DFT results

Within PBEsol, Al2SSe2 (I4_1md, No. 109) (at p = 2 GPa) is found to have a photon energy at which the absorption coefficient reaches 10 μm⁻¹ of 3.843 eV, a R(589 nm) of 19.76 %, a refractive index n (λ = 589 nm) of 2.600, an extinction coefficient κ (λ = 589 nm) of 0.001, a refractive index n (λ = 193 nm) of 2.182 and an extinction coefficient κ (λ = 193 nm) of 2.391.

SnSc2Se2Te2 (C2, No. 5) (Imm2 atomic arrangement) was studied in SevenNet-0+D3(BJ) (machine-learned potential), where its mean atomic volume equals 27 A^3/atom.

Rb2AgNbO4 (I-42m, No. 121) was studied in r²SCAN, where its lowest optical phonon frequency at Γ (imaginary shown as negative) equals 17.96 cm⁻¹.

K4Zn4As2BiSb (I4mm, No. 107) was studied in OFR2 (remark: doubtful: it includes the strain energy of another functional's geometry), where its heat of formation equals -0.4 eV per atom.

ZrNb2Ti3Ge2Si (Amm2, No. 38) was studied in PBEsol, where its mean atomic volume equals 16 A^3/atom.

HfTaSiGe (P21/m) was studied in PET-OMat-S (machine-learned potential), where its lowest optical phonon frequency at Γ (imaginary shown as negative) equals 86.81 cm⁻¹.

Within r²SCAN, Fr2AsOF5 (I4mm, No. 107) (under uniaxial strain of -0.8% in the [110] direction) is found to have a mean atomic volume of 22 A^3/atom.

Within r²SCAN, Sn4GeSiC2 (Pm) (+3% uniaxial strain along [100]) is found to have a mean atomic volume of 23 A^3/atom.

WSe2 (tungsten diselenide) (P-6m2, No. 187) was studied in HSE06+D3, where its mean atomic volume equals 21 A^3/atom. As measured, WSe2 (P63/mmc) has a volume of 20.26 Å³/atom (diffraction).

Within PBEsol, TiNbGe2Si2 (C2, No. 5) (under uniaxial strain of -1.6% in the [010] direction) is found to have a mean atomic volume of 15 A^3/atom.

PbS (lead sulphide) (Amm2, No. 38) (under biaxial strain of +0.5% in the (001) plane) was studied in HSE06, where its computed minimum direct band gap equals 1.249 eV, its strain energy per atom equals -0.078 meV atom⁻¹ and its mean in-plane stress σ∥ (positive = tensile) equals 0.115 GPa. As measured, unstrained PbS (rocksalt, Fm-3m) has a smallest direct gap of 0.41 eV (300 K, direct).

Within DD-r²SCANH, C22H16N2 (P2_1/c, No. 14) is found to have a computed minimum direct band gap of 4.022 eV.

Sc4SnAsTe2 (P2/m, No. 10) was studied in PBEsol (remark: without LO-TO splitting), where its highest phonon wavenumber at q = 0 (without LO–TO splitting) equals 247 cm⁻¹.

Within r²SCAN, Ir7Ni2 (P-31m) is found to have a stiffness matrix element C33 of 640.4 GPa, a stiffness matrix element C44 of 162.8 GPa, a Poisson's ratio (Hill) of 0.270, an aggregate compressional wave velocity VP of 5.426 km/s, a S-wave velocity of the polycrystalline material of 3.045 km/s and a Debye temperature derived from elastic moduli of 423.4 K.

Within SevenNet-l3i5 (machine-learned potential), ZnV2O4 (I41/amd) (+3% biaxial strain in the (001) plane) is found to have a mean atomic volume of 11 A^3/atom. Measurements on unstrained ZnV2O4 (Fd-3m) find a volume of 10.62 Å³/atom (diffraction).

LuFeC2 (P4/nmm, No. 129) was studied in r²SCAN (remark: doubtful), where its mean atomic volume equals 11 A^3/atom.